First-principles data

When CaBr₂ (calcium bromide) (P4₂/mnm) (on the lattice of CaCl2) is calculated with GW (G₀W₀@LDA), the theoretical minimum direct energy gap is 6.944 eV.

When the scandium gallium antimonide ScGaSb₂ (P3m1) is calculated with GGA-PBEsol, the hole conductivity effective mass (directional harmonic mean) is 0.224 m_e, the stiffness matrix element C11 is 59.56 GPa, the stiffness matrix element C12 is 29.91 GPa, the stiffness matrix element C13 is 37.04 GPa and the stiffness matrix element C33 is 85.16 GPa.

When the hafnium tantalum niobium nitride HfTa₂Nb₂N₅ (I4/mmm) is calculated with PET-OMAD-S (machine-learned potential), the isotropic shear modulus μ (Hill approximation) is 133.8 GPa, the Young's modulus (Voigt–Reuss–Hill average) is 348.8 GPa, the stiffness matrix element C11 is 488.2 GPa, the stiffness matrix element C12 is 318.4 GPa, the stiffness matrix element C13 is 118.9 GPa and the stiffness matrix element C33 is 577.6 GPa.

We ran r²SCAN on the hafnium tungsten oxide HfWO₅ (Pmn2₁) and found that its lattice constant a is 3.836 angstrom, its lattice parameter b is 3.925 angstrom, its unit cell dimension c is 13.21 angstrom, its crystal density is 7.388 g cm⁻³, its mean distance to the closest neighbouring atom is 1.889 angstrom and its minimum first-shell coordination distance d_min of Hf is 1.969 angstrom.

We ran SevenNet-0 (machine-learned potential) on MnZn₃ intermetallic (Pm3̄m) (remark: not the ground state) and found that its E_form is 0.0 eV atom⁻¹.

When spinel cobalt rhodite is calculated with LDA, the volume is 10 Å^3/atom.

When Mg₂AgCd intermetallic (Fm3̄m) (at 8 GPa) is calculated with LDA, the volume is 16 Å^3/atom.

We ran SevenNet-0+D3(BJ) (machine-learned potential) on the tin zinc oxide Sn₃ZnO₄ (Pmm2) (Pmm2 order with 45% unlike pairs) (remark: doubtful: it relaxed to a cell whose proportions differ from the given one's by over 8%) and found that its volume is 16 Å^3/atom.

We ran PET-OMat-S (machine-learned potential) on TiCo intermetallic (Pm3̄m) (-4.5% biaxial strain in the (001) plane, other dimensions held) (remark: not the ground state; without LO-TO splitting) and found that its ω_max(Γ) is 266 1/cm.

We ran GGA-PBEsol on ordered PdGe₀.₅Si₀.₅ (P2₁/m) (-1.2% biaxial strain in the (001) plane) and found that its DOS near E_F (about ±0.2 eV) is 0.266 states/eV per atom, its strain energy per atom is 3.079 meV atom⁻¹ and its mean in-plane normal stress in the tension-positive convention is -2.545 GPa.

Measurements on MnTe (NiAs type, P63/mmc) at ambient pressure find an ordered moment of 5 μB (for Mn). When MnTe (I-4m2) (at 1.5 GPa) is calculated with RPBE, the maximum site-projected spin moment is 3.941 μB.

We ran GGA-PBE on a two-dimensional structure of NbS₂ (niobium disulphide) (+2% biaxial strain in its plane) (remark: doubtful: it includes the strain energy of another functional's geometry) and found that its strain energy per atom is -5.759 meV atom⁻¹.

When the silver lithium fluoride Ag₂Li₃F₅ (I4/mmm) (at 4.5 GPa) is calculated with GGA-PBEsol, the lattice constant a is 2.877 angstrom, the unit cell dimension c is 23.70 angstrom, the crystal density is 5.611 g cm⁻³, the mean distance to the closest neighbouring atom is 2.006 angstrom, the minimum first-shell coordination distance d_min of Ag is 2.312 angstrom and the maximum distance from Ag to its first-shell neighbors is 2.312 angstrom.

When La₅In₃ intermetallic (P6₃/mcm) is calculated with PET-OMAD-S (machine-learned potential) (remark: doubtful: it relaxed to a cell whose proportions differ from the given one's by over 8%; without LO-TO splitting), the ω_max(Γ) is 116 1/cm.

We ran GGA-PBEsol on pyrochlore lanthanum stannate (-3% biaxial strain in the (001) plane) and found that its electron effective mass m* is 0.36 m_e.

When the yttrium scandium gallium nitride YScGaN₃ (P3m1) is calculated with GGA-PBE, the hole conductivity effective mass (directional harmonic mean) is 0.635 m_e.

When ordered Ta₀.₅Nb₀.₅N (Imm2) is calculated with MS2, the theoretical minimum direct energy gap is 0.812 eV.

As measured, unstrained CuInSe2 (I-42d) has a highest zone-centre phonon of 212 cm⁻¹ (unpolarised far-infrared reflectivity). We ran WC on CuAu-ordered copper indium diselenide (+2% biaxial strain in the (001) plane, other dimensions held) (remark: without LO-TO splitting) and found that its ω_max(Γ) is 194 1/cm.

When the cadmium mercury zinc telluride Cd₂HgZn₃Te₆ (P3m1) (P3m1 order with 20% unlike pairs) is calculated with PBE+D3(BJ), the theoretical E_gap is 0.4 eV.

When InTe (indium monotelluride) (Fm3̄m) (-1% biaxial strain in the (001) plane) is calculated with SevenNet-0 (machine-learned potential), the minimum optical phonon frequency ω_min at the Γ point (imaginary modes negative) is 43.49 1/cm.

We ran GGA-PBEsol on the cesium lead tin bromide Cs₂PbSnBr₆ (P4/m) and found that its electron effective mass m* is 0.17 m_e.

We ran MACE-MPA-0 (machine-learned potential) on Be₂TaScGa₂ intermetallic (P3̄m1) (at 4 GPa) and found that its volume is 14 Å^3/atom.

We ran vdW-DF on LaAgNi intermetallic (P6̄m2) and found that its volume is 24 Å^3/atom.

We ran GGA-PBE on the scandium indium nitride Sc₅InN₆ (P2/m) (-2% uniaxial strain along [010]) (remark: without LO-TO splitting) and found that its ω_max(Γ) is 633 1/cm.

We ran GGA-PBE on Sn4S7Se (R3m) (remark: without LO-TO splitting) and found that its ω_max(Γ) is 300 1/cm.

As measured, unstrained AlAs (zinc blende, F-43m) has a highest zone-centre phonon of 363 cm⁻¹ (Raman). When zinc blende aluminum arsenide (F4̄3m) (-2% biaxial strain in the (001) plane) is calculated with r²SCAN (remark: without LO-TO splitting), the ω_max(Γ) is 371 1/cm.

When PbTa₃C₂Ge₂ (Cmm2) is calculated with GGA-PBE, the volume is 20 Å^3/atom.

We ran r²SCAN on hexagonal barium titanium oxide (-1% uniaxial strain along [1-100]) and found that its strain energy per atom is 0.999 meV atom⁻¹ and its σ (uniaxial, tension positive) is -2.435 GPa.

When Cs₂BaSnBr₂Cl₄ (I4/mmm) is calculated with rev-vdW-DF2, the volume is 41 Å^3/atom.

We ran GGA-PBEsol on the lithium lead silicide LiPbSi (P6₃/mmc) and found that its E_form is 0.1 eV atom⁻¹.

When Ga₄P₂SbAs (Cm) (+2.4% biaxial strain in the (001) plane, other dimensions held) is calculated with PET-OMAD-S (machine-learned potential), the strain energy per atom is 11.72 meV atom⁻¹ and the mean in-plane normal stress in the tension-positive convention is 3.295 GPa.

We ran PBE+U on Na₃Cr₂SbO₆ (C2/m) and found that its E_form is -2.0 eV atom⁻¹.